First-principles data

orthorhombic PdSe2 [Pbca]; DFT (PBEsol); volume: 19.4 Å³ per atom [measured: volume = 21.20 Å³/atom (diffraction)]
rhombohedral perovskite cesium tribromogermanate; BEEF-vdW; lattice constant a: 8.169 Å; lattice constant c: 10.508 Å [measured: a = 7.905, c = 9.976 Å (powder X-ray diffraction)]
Ga₂BaSi₂O₈ [No. 15]; revPBE; energy of formation: -2.41 eV per atom
phenakite-type lithium orthomolybdate; revPBE; energy of formation: -2.12 eV per atom [measured: formation enthalpy = -1521 kJ/mol, or -2.252 eV/atom (hexagonal)]
B2 IrY [No. 221]; HSE06 hybrid DFT; energy of formation: -0.76 eV per atom [measured: formation enthalpy = -132 kJ/mol, or -0.683 eV/atom (powder, direct synthesis calorimetry at 1473 K)]
monoclinic tungstia [No. 14]; revPBE+D3 (remark: D3 may have made this false); energy of formation: -2.04 eV per atom [measured: formation enthalpy = -201.45 kcal/mol (298 K, yellow form)]
CeSn3 [Pm-3m]; r2SCAN, Reuss's bound at 300 K; bulk modulus: 54 GPa [measured: bulk modulus = 54 GPa]
CaPtO3 [Cmcm]; vdW-DF2; volume: 12.5 Å³ per atom [measured: volume = 11.40 Å³/atom (diffraction)]
perovskite terbium manganite; r2SCAN+U, with HSE06's ε∞; static permittivity: 16.9 [measured: static permittivity = 19.85 (single crystal, along c, 5 K, infrared reflectivity)]
beryllium (Be) [No. 194]; HSEsol (remark: without LO-TO splitting); top optical phonon: 717 cm⁻¹
ottemannite Sn2S3 [Pnma]; vdW-DF-cx; energy of formation: -0.48 eV per atom [measured: formation enthalpy = -63 kcal/mol (298 K)]
Y-caesium tin iodide; DFT (PBEsol); volume: 42.7 Å³ per atom [measured: volume = 43.59 Å³/atom (300 K, diffraction)]
V₅Ge₃ (vanadium germanide) [No. 140]; vdW-DF-cx; net moment: 0.00 μB per atom
B1 strontium monoxide; r2SCAN+rVV10; highest phonon at Γ with LO-TO splitting: 477 cm⁻¹; LO phonon at Γ: 477 cm⁻¹ [measured: zone-centre LO phonon = 472 cm⁻¹]
intermetallic ThRh₃ [No. 221]; B3LYP; lattice constant a: 4.162 Å [measured: a = 4.146 Å (diffraction)]
brucite (MDH); PBE0; calculated band gap: 6.92 eV